## graphite (C) (space group P63/mmc), nanosheet, 3-layer slab
DFT-LDA results
work function Φ: 4.51 eV
expt.: C (graphene, P63/mmc): work function = 4.6 eV (monolayer)

## Co3Al8 (space group C2/m), (100) surface plane, film 8.0 angstroms in thickness
DFT-LDA results
work function Φ: 4.07 eV